Within rev-vdW-DF2, a 2D form of MnBi<sub>2</sub>P<sub>2</sub>I<sub>2</sub> (space group R-3m) (layer number N = 1) is found to have a work function Φ of 4.90 eV.
Within r²SCAN+rVV10, a 2D form of Cu<sub>2</sub>SeTe (space group Pmm2) (2 layers thick) (remark: doubtful) is found to have a work function Φ of 5.39 eV.
A 2D form of NbWSe<sub>4</sub> (space group C2/m) (layer number N = 1) was studied in PBE+D3(BJ), where its work function Φ equals 5.33 eV.
Within GGA-PBE, a δ-Al<sub>3</sub>Ni<sub>2</sub>(0001) slab (d<sub>slab</sub> = 9.8 Å) is found to have a work function Φ of 4.04 eV.
a platinum(1 1 0) slab (d<sub>slab</sub> = 7.0 Å) was studied in GGA-PBEsol, where its work function Φ equals 5.22 eV. In the lab, it shows a work function of 5.4 eV ((110) face).
Within GGA-PBEsol, a niobium monophosphide(1 1 0) slab (space group I4<sub>1</sub>md) (d<sub>slab</sub> = 7.0 Å) is found to have a work function Φ of 4.00 eV.
A substitutional Br impurity at the S site (BrS) (site 1 of 3) in a sheet of Mo<sub>3</sub>SeS<sub>5</sub> (doped with 20% bromine) was studied in HSE (remark: doubtful), where its work function Φ equals 3.85 eV.
Within r²SCAN+SOC, a protactinium dicarbide(0 0 1) slab (space group I4/mmm) (d<sub>slab</sub> = 9.1 Å) is found to have a work function Φ of 4.34 eV.
Within GGA-PBE, an AuAl(0 1 0) slab (space group P2<sub>1</sub>/m) (d<sub>slab</sub> = 7.0 Å) is found to have a work function Φ of 4.23 eV.
Within GGA-PBE, a thin (100)-oriented layer of Ta<sub>6</sub>C<sub>5</sub>Si (roughly 10 Å in thickness, a {110} face of the cubic parent, outermost tantalum substituted with molybdenum) is found to have a work function Φ of 4.33 eV.
Within GGA-PBEsol, a GeSiP<sub>2</sub>(0 1 0) slab (space group Cm) (d<sub>slab</sub> = 8.6 Å) is found to have a work function Φ of 4.94 eV.
Within r²SCAN, a sodium iron arsenide(1 0 0) slab (space group P4/nmm) (d<sub>slab</sub> = 5.8 Å) (remark: doubtful) is found to have a work function Φ of 3.11 eV. In the lab, NaFeAs (P4/nmm) shows a work function of 2.45 eV (on the (001) face, by laser photoemission, on a cleaved crystal).
Within GGA-PBEsol, a VTaC<sub>2</sub>(1 1 0) slab (space group P4/mmm) (d<sub>slab</sub> = 10.8 Å) is found to have a work function Φ of 3.95 eV.
a body-centered cubic tantalum metal(1 1 0) slab (d<sub>slab</sub> = 9.4 Å) was studied in GGA-PBE, where its work function Φ equals 4.80 eV. Experimentally, the (110) surface of Ta (Im-3m) has a work function of 4.74 eV (single crystal, (110) face, value recommended in a review of measurements).
Within GGA-PBE, the (11-20) surface of TaVN2 (space group P-6m2) (8.5 Å film) is found to have a work function Φ of 4.08 eV.
a RuNiSi<sub>4</sub>(1 0 1) slab (space group P4/mmm) (d<sub>slab</sub> = 9.5 Å) was studied in GGA-PBEsol, where its work function Φ equals 5.04 eV.